| Compound | Space group | experimental value | Functional | Remark | E_f [eV/atom] |
|---|---|---|---|---|---|
| Ca2H3PO6 | P-62m, hexagonal | - | r²SCAN | - | -2.11 |
| HfZr2Pb3O9 | Amm2, orthorhombic | - | GGA-PBE | - | -2.53 |
| ordered Ba0.5Sr0.5Ga2 | Pmmm, orthorhombic | - | GGA-PBE | - | -0.49 |
| NiPdFe2B2 | Fmm2, orthorhombic | - | GGA-PBE | - | -0.12 |
| MoWP2As2 | Cm, monoclinic | - | GGA-PBEsol | - | -0.34 |
| SnHfO4 | P-4m2, tetragonal | - | revTPSS | doubtful: it includes the strain energy of another functional's geometry | -2.60 |
| RuCoTiSi6 | Imm2 | - | r²SCAN | doubtful: it includes the strain energy of another functional's geometry | -0.38 |
| AlPt3 | Pm-3m, cubic | AlPt3 (P4/mbm): formation enthalpy -280 kJ/mol (quoted from the de Boer 1988 and Pretorius 1991 compilations) | SevenNet-l3i5 (machine-learned potential) | - | -0.71 |
| Sn2SiGe3 | P3m1, trigonal | - | GGA-PBEsol | - | 0.09 |
| Ti2CoMnO6 | R3, rhombohedral | - | GGA-PBE | not the ground state; doubtful: it includes the strain energy of another functional's geometry | -2.39 |
| NaScBi2As2 | Pmm2 | - | r²SCAN | - | -0.46 |
| Sc3AlN4 | C2/m | - | WC | doubtful: it includes the strain energy of another functional's geometry | -2.11 |
| Al2LuLaO6 | I-42m, tetragonal | - | PBE+D3(BJ) | doubtful: it includes the strain energy of another functional's geometry | -3.36 |
| Ni4CoSi10 | R-3m, rhombohedral | - | GGA-PBEsol | - | -0.50 |
| Sn2Ag5Li | Pm, monoclinic | - | GGA-PBEsol | - | -0.15 |
| PtCoSi4 | R-3m, rhombohedral | - | GGA-PBEsol | - | -0.53 |
| Ti2HfPb3Se9 | Cmmm, orthorhombic | - | r²SCAN | - | -0.83 |
| Zn2Ca2S3Se | P3m1, trigonal | - | SCAN | - | -1.44 |
| Pt6NiGe | P4/mmm, tetragonal | - | GGA-PBE | doubtful: it includes the strain energy of another functional's geometry | -0.09 |
| AgInI4 | R-3m | - | MACE-MPA-0 (machine-learned potential) | doubtful: it includes the strain energy of another functional's geometry | -0.41 |
| ordered InSb0.2As0.8 | R3m, rhombohedral | - | LDA | - | -0.18 |
| WNb3Si8 | Immm, orthorhombic | - | MACE-MPA-0 (machine-learned potential) | - | -0.45 |
| Sn4GeSiO8 | P3m1, trigonal | - | GGA-PBEsol | - | -1.48 |
| SbVS4 | P63/mmc | - | PBE+D3(BJ) | - | -0.43 |